DFT results

GGA-PBEsol run on Zr4MoPd (P4/mmm) finished: atomic volume = 19.2 Å³ per atom
MACE-MPA-0 (machine-learned potential) run on Pd2Pt2Al (C2/m) finished: atomic volume = 15.1 Å³ per atom
r²SCAN run on BiMoN3 (Cmcm), biaxial ε∥ = -1%, (001) plane (remark: without LO-TO splitting) finished: highest phonon wavenumber at q = 0 (without LO–TO splitting) = 893 cm^-1
r²SCAN run on MgYZnGe2 (P3m1) finished: ρλ figure of merit for c-axis transport = 15.28 10⁻¹⁶ Ω m²
evGW0@PBEsol run on MgZn2Se3 (P-4m2) finished: calculated minimum direct band gap = 2.890 eV
PET-OMat-S (machine-learned potential) run on Pd2AuSn2 (P3m1), 3 GPa finished: lowest zone-center optical phonon frequency (negative if imaginary) = 50.31 cm^-1
GGA-PBEsol run on TaCoIrAl (Pmmm), on the lattice of TaRuIrAl finished: DOS near EF (about ±0.2 eV) = 0.680 states/eV per atom, mean carrier speed at the Fermi energy = 3.778 10⁵ m/s, spin polarization near the Fermi level = 25.86 %, max. atomic spin moment ms = 0.874 μB
LDA run on ordered Hg0.5Mg0.5Se0.75Te0.25 (P-4m2) finished: ΔEf = -0.68 eV per atom
GGA-PBEsol run on ordered Mg0.25Hg0.25Zn0.5Se (P3m1), constrained to the MgHgZn2S4 lattice finished: calculated band-gap energy = 0.76 eV
r2SCAN-L run on YAuCuSi2 (I-4m2) finished: atomic volume = 17.1 Å³ per atom
MACE-MPA-0+D3(BJ) (machine-learned potential) run on SrCaZnTeO6 (Cm) finished: Hill-averaged shear modulus GH = 50.41 GPa, VRH Young's modulus = 134.2 GPa, Poisson's ratio (Voigt–Reuss–Hill average) = 0.332, isotropic aggregate VP = 6.006 km s⁻¹, isotropic aggregate VS = 3.015 km s⁻¹, Debye temperature from elastic constants = 434.1 K
GGA-PBEsol run on FeNi2Te3 (R-3c) finished: magnetization M = 0.08 μB/atom
AM05 run on RbIBr2 (R-3m) finished: calculated minimum direct band gap = 1.897 eV
r²SCAN run on Na3Li3TePo2 (Imm2), +0.75% [001] uniaxial strain (remark: without LO-TO splitting) finished: highest phonon wavenumber at q = 0 (without LO–TO splitting) = 258 cm^-1
SOGGA run on Ti2AuB2 (Cmmm) finished: DOS near EF (about ±0.2 eV) = 0.376 states/eV per atom
r²SCAN run on SrLaAuSTe2 (Cmcm) finished: longest center-to-vertex distance in the Au coordination polyhedron = 2.766 Å
r²SCAN run on LiNbO3-type ZnSnO3 (R3c), +2.25% uniaxial strain along [0001] finished: a = 5.239 Å, lattice parameter c = 14.34 Å, ρ_calc = 6.784 g/cc, average nearest-neighbor distance = 2.005 Å, shortest Sn–neighbor distance in the first coordination shell = 2.049 Å, longest center-to-vertex distance in the Sn coordination polyhedron = 2.106 Å; vs lab value: unstrained ZnSnO3 (R3c): a = 5.262, c = 14.003 Å (powder)
BLYP run on W8Hg (I4/mmm) (remark: doubtful: it includes the strain energy of another functional's geometry) finished: ΔEf = 0.31 eV per atom
LDA run on ZrCoPtZn (F-43m) finished: magnetization M = 0.18 μB/atom
GGA-PBEsol run on Sc2AuAg (P4/mmm) finished: directionally averaged resistivity–mean free path product = 9.844 10⁻¹⁶ Ω m², basal-plane ρλ = 9.804 10⁻¹⁶ Ω m², ρλ figure of merit for c-axis transport = 9.924 10⁻¹⁶ Ω m², Poisson's ratio (Voigt–Reuss–Hill average) = 0.335, isotropic aggregate VP = 4.247 km s⁻¹, isotropic aggregate VS = 2.116 km s⁻¹
GGA-PBEsol run on CuInTe2 (I-42d), biaxial ε∥ = -1%, (110) plane (remark: doubtful: the gap is so narrow that the bands may be crossed or inverted) finished: calculated band-gap energy = 0.05 eV; vs lab value: unstrained CuInTe2 (chalcopyrite, I-42d): band gap = 0.95 eV (298 K)
LDA run on MnCo2In (Fm-3m) finished: ΔEf = 0.10 eV per atom
M06 run on LiZnPO4 (I-4) finished: calculated minimum direct band gap = 7.615 eV
MACE-MPA-0 (machine-learned potential) run on NbZr3C4 (Pmmm) finished: lowest zone-center optical phonon frequency (negative if imaginary) = 136.9 cm^-1
GGA-PBEsol run on Rh3Cd2Sb (P-3m1) (remark: without LO-TO splitting) finished: highest phonon wavenumber at q = 0 (without LO–TO splitting) = 199 cm^-1
GGA-PBEsol run on ScInAlN3 (P3m1), biaxial ε∥ = +1%, (0001) plane finished: atomic volume = 10.9 Å³ per atom
mBEEF run on WRu2Cu (P4/mmm) finished: atomic volume = 13.5 Å³ per atom
N12 run on CoSnSi (F-43m) finished: ΔEf = -0.28 eV per atom
LDA run on In3GaSbAs3 (R3m) finished: atomic volume = 27.6 Å³ per atom
LDA run on CsAuHgTe2 (Cmme) finished: atomic volume = 34.1 Å³ per atom
LDA run on half-Heusler NbIrSn finished: calculated band-gap energy = 0.60 eV
PET-OMAD-S (machine-learned potential) run on B4P2BiSb (P-4m2) finished: atomic volume = 14.8 Å³ per atom